{"compound": "KCdSb", "space_group": "P4/nmm", "system": "-1% biaxial strain in the (001) plane", "method": "DFT (r2SCAN)", "atomic volume [Å³ per atom]": 32}
{"compound": "15R-SiC", "space_group": "R3m", "method": "MEAM (force field)", "atomic volume [Å³ per atom]": 10, "observed": "SiC (P3m1): volume 10.33 Å³/atom (diffraction)"}
{"compound": "trigonal CaCrMoO6", "space_group": "P312, no. 149", "method": "DFT (PBEsol)", "atomic volume [Å³ per atom]": 12}
{"compound": "B20 RuGe", "space_group": "P213", "method": "DFT (PBEsol)", "atomic volume [Å³ per atom]": 14}
{"compound": "orthorhombic Pd2InGe", "space_group": "Pmn21, no. 31", "method": "DFT (PBEsol)", "atomic volume [Å³ per atom]": 17}
{"compound": "tetragonal LaIr2Si2", "space_group": "I4/mmm, no. 139", "method": "DFT (PBEsol)", "atomic volume [Å³ per atom]": 17, "observed": "volume 17.18 Å³/atom (diffraction)"}
{"compound": "spinel CuCo2S4", "system": "under an applied pressure of 2.5 GPa", "method": "CHGNet 0.3.0 (machine-learned potential)", "atomic volume [Å³ per atom]": 15, "observed": "CuCo2S4 (Fd-3m) at ambient pressure: volume 15.14 Å³/atom (diffraction)"}
{"compound": "tetragonal Sr2TiHfO6", "space_group": "P4/mmm, no. 123", "system": "under an applied pressure of 3 GPa", "method": "DFT (PBE)", "atomic volume [Å³ per atom]": 13}
{"compound": "tetragonal La2NiHfO6", "space_group": "P4/mmm, no. 123", "method": "SevenNet-l3i5 (machine-learned potential)", "atomic volume [Å³ per atom]": 13}
{"compound": "cubic CSi7", "space_group": "P-43m, no. 215", "method": "PET-OMAD-S (machine-learned potential)", "atomic volume [Å³ per atom]": 17}
{"compound": "hexagonal GeHfO4", "space_group": "P63mc, no. 186", "system": "P3m1-type order, 100% pairs of dissimilar atoms", "method": "DFT (PBEsol)", "atomic volume [Å³ per atom]": 25, "observed": "GeHfO4 (I41/a): volume 10.34 Å³/atom (diffraction)"}
{"compound": "monoclinic ZrTa3WC5", "space_group": "Cm, no. 8", "method": "DFT (PBEsol)", "atomic volume [Å³ per atom]": 11}
{"compound": "monoclinic Mg2Zn2Se3Te", "space_group": "Cm, no. 8", "method": "PET-MAD-S 1.6 (machine-learned potential)", "atomic volume [Å³ per atom]": 26}
{"compound": "orthorhombic Hf2ZrTaO8", "space_group": "Pmm2, no. 25", "system": "biaxially strained by -1% in the (001) plane", "method": "DFT (PBE)", "atomic volume [Å³ per atom]": 11}
{"compound": "tetragonal Sr2ZnN2", "space_group": "I4/mmm, no. 139", "system": "biaxially strained by +1% in the (100) plane", "method": "DFT (PBEsol)", "atomic volume [Å³ per atom]": 19, "observed": "unstrained Sr2ZnN2 (I4/mmm): volume 19.24 Å³/atom (diffraction)"}
{"compound": "tetragonal Sr2TiRuO6", "space_group": "P4/mmm, no. 123", "system": "under an applied pressure of 10 GPa", "method": "MACE-MPA-0 (machine-learned potential)", "atomic volume [Å³ per atom]": 12}
{"compound": "SiSn", "space_group": "P63mc", "system": "at 6 GPa", "method": "CHGNet 0.3.0 (machine-learned potential)", "atomic volume [Å³ per atom]": 26}
{"compound": "cubic ordered Al0.25In0.75N", "space_group": "Pm-3m, no. 221", "method": "DFT (PBE)", "atomic volume [Å³ per atom]": 12}
{"compound": "orthorhombic SrCaRu2O6", "space_group": "Imm2, no. 44", "system": "uniaxially strained by -0.75% along [100]", "method": "DFT (PBEsol)", "atomic volume [Å³ per atom]": 12}
{"compound": "rutile-type IrO2", "system": "biaxially strained by +2% in the (110) plane", "method": "DFT (PBEsol)", "atomic volume [Å³ per atom]": 11, "observed": "unstrained IrO2 (P42/mnm): volume 10.68 Å³/atom (diffraction)"}
{"compound": "monoclinic Zr4S3Se4Te", "space_group": "Cm, no. 8", "method": "PBE+D3(BJ)", "atomic volume [Å³ per atom]": 24}
{"compound": "Na2NCl", "space_group": "P-6m2", "method": "PET-MAD-S 1.6 (machine-learned potential)", "atomic volume [Å³ per atom]": 19}
{"compound": "tetragonal ordered Ge0.5Si0.5O2", "space_group": "P-421m, no. 113", "system": "biaxially strained by +2.4% in the (001) plane", "method": "PET-OMat-S (machine-learned potential)", "atomic volume [Å³ per atom]": 9}
{"compound": "CuGaBr4", "space_group": "C2/m", "system": "-0.5% uniaxial strain along [010]", "method": "SevenNet-l3i5+D3(BJ) (machine-learned potential)", "atomic volume [Å³ per atom]": 25}